DFT results

Crystal; Symmetry; System; experimental value; Functional; Result
Zr5Zn; P-62m; +2.25% shear strain between [1-100] and [11-20]; -; r2SCAN+rVV10; density of states within about 0.2 eV of the Fermi level 0.849 states/eV per atom
GaMn; Cmcm; -; -; LDA; "density of states within about 0.2 eV of the Fermi level 0.517 states/eV per atom; mean Fermi velocity 3.740 10⁵ m/s; spin polarisation near the Fermi level -11.66 %; largest spin moment on one atom 2.660 μB"
LaAuGa2; R-3m; +3% biaxial strain in the (0001) plane, other dimensions held; -; HSE06; "density of states within about 0.2 eV of the Fermi level 0.380 states/eV per atom; mean Fermi velocity 6.801 10⁵ m/s; energy relative to the unstrained cell 26.25 meV/atom; mean in-plane stress, positive in tension 5.707 GPa"
Ir₈MoCr; P4/m; -; -; BEEF-vdW; "density of states within about 0.2 eV of the Fermi level 0.934 states/eV per atom; spin polarisation near the Fermi level 7.62 %; largest spin moment on one atom 1.805 μB"
Pd₂Hf; P6/mmm; -; -; HSE06; "density of states within about 0.2 eV of the Fermi level 0.664 states/eV per atom; mean Fermi velocity 5.944 10⁵ m/s"
Al₅P₂As₂Bi; R3m; -1.5% biaxial strain in the (0001) plane; -; MS0; density of states within about 0.2 eV of the Fermi level 0.064 states/eV per atom
RuO2; P42/mnm; +2.25% shear strain between [100] and [001]; unstrained RuO2 (P42/mnm): plasma energy = 5.22 eV (Drude term of Drude-Lorentz fit, bulk); PBEsol; "density of states within about 0.2 eV of the Fermi level 0.584 states/eV per atom; Drude plasma energy (mean over directions) 3.663 eV; resistivity times mean free path, ρλ (mean over directions) 11.55 10⁻¹⁶ Ω m²; energy relative to the unstrained cell 1.866 meV/atom; shear stress 2.595 GPa"
PtNb; P4/mmm; -; -; HSE06; "density of states within about 0.2 eV of the Fermi level 0.424 states/eV per atom; mean Fermi velocity 7.624 10⁵ m/s; shear modulus (Hill average) 134.9 GPa; Young's modulus (Hill average) 344.1 GPa; elastic constant C11 501.9 GPa; elastic constant C12 84.49 GPa"
IrTi₂; I4/mmm; -; -; HSE06; "density of states within about 0.2 eV of the Fermi level 0.312 states/eV per atom; mean Fermi velocity 5.593 10⁵ m/s"
HfSnS2; R-3m; -; -; r2SCAN; "density of states within about 0.2 eV of the Fermi level 0.446 states/eV per atom; mean Fermi velocity 6.895 10⁵ m/s; Drude plasma energy (mean over directions) 5.262 eV; Drude plasma energy (in the basal plane) 5.942 eV; Drude plasma energy (along c) 3.530 eV; resistivity times mean free path, ρλ (mean over directions) 13.86 10⁻¹⁶ Ω m²"
CoPtSi2; Pmn21; -; -; LAK; density of states within about 0.2 eV of the Fermi level 0.151 states/eV per atom
Cu₄PtNb; F4̄3m; -; -; LDA (VWN); density of states within about 0.2 eV of the Fermi level 0.601 states/eV per atom
iron monosilicide; Pm3̄m; at 6 GPa; FeSi (P213) at ambient pressure: shear modulus = 116.5 GPa (ultrasonic interferometry with synchrotron X-rays), Young's modulus = 312 GPa (polycrystal, 273 K, flexural resonance); PBEsol; "density of states within about 0.2 eV of the Fermi level 0.363 states/eV per atom; mean Fermi velocity 1.923 10⁵ m/s; shear modulus (Hill average) 138.4 GPa; Young's modulus (Hill average) 357.8 GPa; elastic constant C11 504.7 GPa; elastic constant C12 179.4 GPa"
CoMo; P4/mmm; -2% biaxial strain in the (001) plane; -; LDA; "density of states within about 0.2 eV of the Fermi level 0.596 states/eV per atom; mean Fermi velocity 5.851 10⁵ m/s; energy relative to the unstrained cell 16.04 meV/atom; mean in-plane stress, positive in tension -10.99 GPa"
YNi4Ge; Cmmm; -; -; HSE06; "density of states within about 0.2 eV of the Fermi level 0.429 states/eV per atom; shear modulus (Hill average) 69.25 GPa; Young's modulus (Hill average) 180.7 GPa; Poisson's ratio (Hill average) 0.305; longitudinal speed of sound in a polycrystal 5.562 km/s; transverse speed of sound in a polycrystal 2.948 km/s"
Fe₃WSi₂; P4/mmm; +0.75% uniaxial strain along [100]; -; r2SCAN; "density of states within about 0.2 eV of the Fermi level 0.408 states/eV per atom; energy relative to the unstrained cell 0.865 meV/atom; uniaxial stress, positive in tension 3.343 GPa"